First-principles data

At the PET-OMat-S (machine-learned potential) level, orthorhombic Mo$_{2}$InSn$_{3}$ (space group Fmm2) (remark: without LO-TO splitting) shows a top optical phonon of 214 cm-1. At the DFT (LDA) level, orthorhombic Pd$_{3}$PtAu$_{2}$In$_{6}$ (space group Immm) (remark: doubtful: it includes the strain energy of another functional's geometry) shows an energy of formation of -0.37 eV/atom. At the PET-MAD-S 1.6+D3(BJ) (machine-learned potential) level, tetragonal ordered AuBr$_{0.5}$I$_{0.5}$ (space group P$\bar{4}$2$_{1}$m) (at 2 GPa) shows a lowest optical phonon at the zone centre (negative if imaginary) of 30.91 cm⁻¹. At the AM05 level, tetragonal NiAgIn$_{4}$ (space group P4/mmm) (at 3 GPa) shows a volume of 20.5 Å³/atom. According to PBE0, monoclinic AsSb$_{3}$Se$_{3}$Te$_{3}$ (space group Pm) has a theoretical band gap of 1.00 eV. According to hybrid DFT (HSE06), tetragonal Ta$_{3}$FeRh$_{2}$ (space group P4/mmm) has a theoretical band gap of 0.00 eV. At the HISS level, monoclinic Mg$_{3}$La$_{2}$ (space group C2/m) (remark: doubtful: the cells may differ in a second way, such as a distortion that only some of them made, so their differences needn't come from the stated change) shows a volume of 30.0 Å³/atom. According to DFT (r2SCAN), Lu4Au3Li (space group P4/mmm) (remark: without LO-TO splitting) has a top optical phonon of 342 cm-1. At the MACE-MPA-0 (machine-learned potential) level, cubic MoIn$_{4}$ (space group Im$\bar{3}$m) shows a bulk modulus of 73 GPa. According to PET-OMat-S (machine-learned potential), Zr3AuGa5 (space group P-62m) has an energy of formation of -0.48 eV/atom. According to hybrid DFT (HSE06), Ti3TaNb2W3Al3 (space group Imm2) (-1% biaxial strain in the (001) plane) has an energy relative to the unstrained cell of 2.285 meV/atom and a mean in-plane stress, positive in tension of -2.181 GPa. At the DFT (r2SCAN) level, tetragonal Ti$_{2}$IrRhSb$_{2}$ (space group P$\bar{4}$m2) shows a bulk modulus of 163 GPa. According to MVS, wurtzite ZnTe (space group P63mc) (at 0.5 GPa) has a theoretical band gap of 2.84 eV. Experimentally, ZnTe (P63mc) has a band gap of 2.3 eV (nanostructure, micro-photoluminescence of single nanowires at room temperature). At the DFT-PBEsol level, trigonal MgY$_{2}$S$_{3}$ (space group P$\bar{3}$m1) shows a phonon-limited resistivity at 300 K of 39.5 μΩ cm. According to HSE12s, tetragonal SrFeCoP$_{2}$ (space group I$\bar{4}$m2) has a volume of 15.9 Å³/atom. According to DFT (r2SCAN), monoclinic Ca$_{2}$Sn$_{3}$O$_{8}$ (space group C2/m) (+2% uniaxial strain along [010], other dimensions held) has a theoretical band gap of 3.12 eV. According to hybrid DFT (HSE06), tetragonal MnZnSe$_{2}$ (space group P$\bar{4}$m2) has a largest spin moment on one atom of 4.350 μB. At the r2SCAN+rVV10 level, cubic ordered Zr$_{0.5}$Ti$_{0.5}$Fe$_{2}$ (space group F$\bar{4}$3m) (remark: doubtful) shows a density of states within about 0.2 eV of the Fermi level of 0.614 states/eV per atom, a spin polarisation near the Fermi level of -0.64 % and a largest spin moment on one atom of 2.495 μB. At the PET-MAD-S 1.6 (machine-learned potential) level, tetragonal Y$_{4}$Zr$_{4}$PbSb$_{3}$ (space group I4mm) shows a volume of 26.0 Å³/atom. According to DFT (r2SCAN), cubic SrYGa$_{4}$ (space group F$\bar{4}$3m) has an energy of formation of -0.49 eV/atom. At the PET-MAD-S 1.6 (machine-learned potential) level, tetragonal CaCdGe (space group P4/nmm) shows a shear modulus (Hill average) of 31.87 GPa, a Young's modulus (Hill average) of 79.54 GPa, an elastic constant C11 of 99.72 GPa, an elastic constant C12 of 20.55 GPa, an elastic constant C13 of 35.01 GPa and an elastic constant C33 of 93.32 GPa. According to HSE12, trigonal BaSrZn$_{2}$In$_{2}$ (space group P$\bar{3}$m1) has a theoretical band gap of 0.00 eV. At the rev-vdW-DF2 level, monoclinic AsSeCl (space group P2$_{1}$/m) shows a theoretical band gap of 1.05 eV. At the optB86b-vdW level, trigonal BaIrSiO$_{6}$ (space group P312) (-2% uniaxial strain along [11-20]) shows a net moment of 0.16 μB/atom. At the DFT-PBEsol level, tetragonal Cd$_{5}$OTe$_{4}$ (space group I$\bar{4}$m2) shows an elastic constant C13 of 40.59 GPa, an elastic constant C33 of 52.57 GPa, an elastic constant C44 of 10.41 GPa, a Poisson's ratio (Hill average) of 0.390, a longitudinal speed of sound in a polycrystal of 3.214 km/s and a transverse speed of sound in a polycrystal of 1.367 km/s. At the MACE-MPA-0 (machine-learned potential) level, monoclinic MgZn$_{3}$O$_{2}$S$_{2}$ (space group C2) shows a bulk modulus of 80 GPa. According to DFT (r2SCAN), cubic CaZn$_{2}$Sn (space group Fm$\bar{3}$m) has a phonon-limited resistivity at 300 K of 17.6 μΩ cm. At the rVV10 level, triclinic C$_{2}$INO (space group P$\bar{1}$) shows a bulk modulus of 9 GPa. At the rigid-ion Morse (force field) level, CaO (space group P63mc) shows a volume of 18.5 Å³/atom. Experimentally, CaO (Fm-3m) has a volume of 13.95 Å³/atom (298 K, diffraction). According to hybrid DFT (HSE06), rhombohedral Ti$_{2}$Pd$_{2}$GeSi (space group R3m) (remark: without LO-TO splitting) has a top optical phonon of 326 cm-1. According to SevenNet-0 (machine-learned potential), rhombohedral Lu$_{6}$WS$_{12}$ (space group R$\bar{3}$) has an energy of formation of -1.65 eV/atom. According to MS-PBEl, rhombohedral MgCrCl$_{6}$ (space group R$\bar{3}$) has a density of states within about 0.2 eV of the Fermi level of 0.444 states/eV per atom, a spin polarisation near the Fermi level of 98.90 % and a largest spin moment on one atom of 2.433 μB.